GAM predicts that ZnIn4As4S (R3m) has an average volume per atom of 29 Å^3/atom.
r²SCAN+rVV10 gives Ti2Pt2Ni2InAl (P-4m2) (+1% [001] uniaxial strain) a D(E) averaged from about 0.2 eV below to about 0.2 eV above EF of 0.769 states/eV per atom.
PET-OMat-S (machine-learned potential) predicts that Hf2ZrTi3N6 (C2/m) has an E_f of -1.8 eV/atom.
HSE06+D3 predicts that hydrogen bromide phase III (at p = 0.5 GPa) has an average volume per atom of 23 Å^3/atom. Measurements on HBr (Cmc21) at ambient pressure find a volume of 23.36 Å³/atom (diffraction).
r²SCAN+rVV10 gives diphosphorus triselenide (P-3m1) an average volume per atom of 21 Å^3/atom.
DFT (PBEsol) gives CsKRb2Li4Te4 (I4mm) (+0.75% (001) biaxial strain) a total energy per atom referenced to zero strain of 0.368 meV per atom and an avg. in-plane stress (+ = tension) of 0.248 GPa.
r2SCAN meta-GGA gives In5P2Bi3 (I-4m2) a crystal density of 6.368 g/cm3, an average nearest-neighbor distance of 2.734 angstrom, a unit cell dimension a of 4.520 angstrom, a c of 32.24 angstrom and a ⟨dNN⟩ (Bi site, 4-fold coordination) of 2.873 angstrom.
r2SCAN meta-GGA predicts that Rb2ScGaBr6 (R-3) (remark: without LO-TO splitting) has a top zone-centre optical mode of 225 cm⁻¹.
DFT (PBEsol) predicts that Mg2GeSiP4 (I-4) has an E_f of -0.4 eV/atom.
DFT (PBEsol) gives AlIn3S4Se2 (Cm) an average volume per atom of 29 Å^3/atom.
HSE06 hybrid DFT predicts that MnNi7 (Fm-3m) (-2.25% (001) biaxial strain) has an average volume per atom of 11 Å^3/atom.
DFT-LDA predicts that HfTi2SiC4 (P3m1) has an average volume per atom of 13 Å^3/atom.
M06-SX predicts that SiSn (P-6m2) (-2% (0001) biaxial strain) has a computed E_gap of 0.6 eV.
DFT (PBEsol) gives HfTiGe2Te2 (P4mm) an E_f of -0.7 eV/atom.
SG4 predicts that In4As2PSb (I-4) (remark: without LO-TO splitting) has a top zone-centre optical mode of 294 cm⁻¹.
PET-OMAD-S (machine-learned potential) gives Hg2AgAlTe4 (I-42m) a C44 of 20.41 GPa, a polycrystalline Poisson's ratio ν (Hill average) of 0.352, a longitudinal wave speed cL in a polycrystal of 3.072 km s⁻¹, a transverse sound velocity vt of the polycrystalline aggregate of 1.466 km s⁻¹ and a Debye temperature from elastic constants of 154.2 K.
r2SCAN meta-GGA gives Cd2HgZnTe4 (Cm) an average volume per atom of 34 Å^3/atom.
rVV10 gives TaCdI4 (C2/m) an E_f of -0.6 eV/atom.
AM05 predicts that Y4Au3Cd (P4/mmm) has an average volume per atom of 23 Å^3/atom.
r2SCAN meta-GGA predicts that RuSn (Pm-3m) has an average volume per atom of 17 Å^3/atom.
r2SCAN meta-GGA predicts that epsilon1-Cu3Ge (Pmmn) (+0.75% biaxial strain in the (001) plane) has an average volume per atom of 12 Å^3/atom.
vdW-DF3-opt2 gives Cs2H2FBr3 (Fmm2) an average volume per atom of 31 Å^3/atom.
HSE06 hybrid DFT predicts that ZrAuZn2 (F-43m) has a D(E) averaged from about 0.2 eV below to about 0.2 eV above EF of 0.312 states/eV per atom and an average band velocity magnitude at EF of 7.362 10⁵ m/s.
r2SCAN meta-GGA predicts that SrMg7O8 (P3m1) (remark: without LO-TO splitting) has a top zone-centre optical mode of 599 cm⁻¹.